DFT results

rev-vdW-DF2 gives neutral antisite Mo on the Al sublattice (next to 8 Al, 1 Mo and 3 Ti) in TiMoAl6 (C2/m) (24-atom cell) an electronic DOS in a window of about ±0.4 eV centered on the Fermi energy of 0.452 states/eV per atom.
SevenNet-l3i5 (machine-learned potential) gives L10 NiFe(110) (P4/mmm) (5.2 Å film) a specific surface energy of 2.3 J m⁻².
PET-OMAD-S (machine-learned potential) predicts that TiNbC2(10-10) (R-3m) (3.6 Å film) has a specific surface energy of 3.1 J m⁻².
AM05 predicts that an As substitutional on Ge (site 2 of 2) in SnSi4C3Ge2 (Cm) (1 in 6) has an electronic DOS in a window of about ±0.4 eV centered on the Fermi energy of 0.187 states/eV per atom.
RPBE predicts that β1-NiZn (P4/mmm) (remark: doubtful: it includes the strain energy of another functional's geometry) has an enthalpy of formation of -0.2 eV per atom.
MACE-MPA-0 (machine-learned potential) predicts that ordered LiZnAs0.75P0.25 (P-43m) has an enthalpy of formation of -0.5 eV per atom.
HSE06@PBE gives GaAl2AsSb2(11-20) (P3m1) (6.4 Å film) an electron affinity (EA) of 4.6 eV.
DFT-PBEsol gives L10 CoPt(110) (P4/mmm) (5.6 Å film) a specific surface energy of 2.6 J m⁻².
DFT-PBEsol gives PdPtS2(110) (Pmm2) (12.1 Å film) a specific surface energy of 0.8 J m⁻².
DFT (LDA) gives δ-titanium hydride(111) (Fm-3m) (23.0 Å film) a workfunction of 4.6 eV.
DFT-PBEsol gives Sb substituting for Sn (site 1 of 2) in Sn2HfGeN4 (Cm) (12.5% Sb) an a of 9.386 Å, a b-axis lattice constant of 5.796 Å, a c-axis length of 5.266 Å, a ⟨d⟩ from the doped site to its 3 NNs of 2.168 Å and a relative change in volume per atom of -0.692 %.
DFT-HSE06 predicts that an isolated sheet of GeAsSe (Pnna) (2 layers) has an electron affinity (EA) of 3.7 eV.
MS2 predicts that Co2ZrSi2 (I4/mmm) has an electronic DOS in a window of about ±0.4 eV centered on the Fermi energy of 0.419 states/eV per atom.
DFT-PBE predicts that a neutral O monovacancy in low cristobalite (silica) (24-atom cell) has an average outward displacement of the defect's nearest neighbors of -0.300 Å and a greatest distance moved by any host atom of 0.930 Å.
DFT-PBEsol gives the (110) surface of zinc-blende CdSe (F-43m) (17.2 Å film) an electron affinity (EA) of 4.7 eV. In the lab, CdSe (wurtzite, P63mc) shows an electron affinity of 4.95 eV (300 K).
DFT (LDA) gives Sc2AlIn3N6 (C2/m) an a of 5.479 Å, a b-axis lattice constant of 9.511 Å, a c-axis length of 5.426 Å, a crystallographic density D_x of 6.796 g/cm³, a nearest-neighbor distance averaged over all atoms of 2.157 Å and a ∠(a, c) of the conventional cell of 109.5 °.
DFT-PBE gives a (001) slab of hafnium diselenide (HfSe2) (P21/c) (16.2 Å film) an electron affinity (EA) of 4.4 eV.
DFT-PBEsol gives AlB2-type vanadium diboride a ρλ along the c-axis of 6.329 10⁻¹⁶ Ω m².
DFT-PBE gives As substituting for Si in Si3Ge5 (P-43m) (1 in 12) an a of 5.673 Å, a ⟨d⟩ from the doped site to its 4 NNs of 2.541 Å and a relative change in volume per atom of 1.298 %.
DFT-PBE predicts that a Ti substitutional on Sc (site 2 of 2) in YSc2InN4 (I-4m2) (12.5% Ti) has a theoretical widest DOS gap near the Fermi level E_F of 0.519 eV and a theoretical electronic gap between occupied and empty levels of 0.000 eV.
PET-OMat-S (machine-learned potential) gives Na3AlGeSe(010) (Ima2) (13.8 Å film) a specific surface energy of 0.2 J m⁻².
DFT-r2SCAN predicts that a Ga substitutional on Ge in ordered Ge0.5SiSn0.5C (I-4m2) (1 in 5) has an a of 3.465 Å, a c-axis length of 15.39 Å, a ⟨d⟩ from the doped site to its 4 NNs of 2.302 Å and a relative change in volume per atom of -0.257 %.
DFT-PBEsol predicts that anatase-type zirconium dioxide(001) (13.5 Å film) has a theoretical bandgap of 3.1 eV. Experimentally, bulk ZrO2 (phase not stated) has a band gap of 5.8 eV.
PET-OMat-S (machine-learned potential) predicts that ordered CdSe0.25S0.5Te0.25 (Pm) has a B_0 of 45 GPa.
DFT-PBEsol gives the (100) surface of Ga2PAs (P-4m2) (5.9 Å film) a specific surface energy of 0.8 J m⁻².
DFT-PBE predicts that an isolated sheet of germanium telluride (GeTe) has an electron affinity (EA) of 3.4 eV.
PBE+D3(BJ) gives an isolated sheet of WSTe (P-3m1) (2 layers) a harmonic mean of the directional hole effective masses of 0.467 mₑ.
DFT-PBEsol gives ordered PbSn0.5Si0.5O3 (R-3) an effective mass of electrons of 0.34 mₑ.
DFT-PBE predicts that rhombohedral BTO (R3m) has an a of 5.727 Å, a c-axis length of 7.070 Å, a crystallographic density D_x of 5.786 g/cm³, a nearest-neighbor distance averaged over all atoms of 2.052 Å and an average distance between Ba and its 12 nearest neighbours of 2.874 Å. Experimentally, it has a = 5.654, c = 6.954 Å (diffraction). Experimentally, BaTiO3 (P4mm) has a density of 6.02 g/cm³ (300 K).
DFT-PBEsol gives a neutral interstitial H atom in ordered In0.5Ga1.5BP3 (P3m1) (36-atom cell, from the pure elements) a formation energy of 0.0 eV.
DFT-PBE predicts that an isolated sheet of BiSbTe3 has an enthalpy of formation of -0.2 eV per atom.
DFT-PBE predicts that the (010) surface of příbramite (CuSbSe2) (Pnma) (10.1 Å film) has a nearest-neighbor distance averaged over all atoms of 2.439 Å, a distance between the top and bottom atomic planes of the slab of 8.278 Å and a min. internuclear distance of 2.363 Å.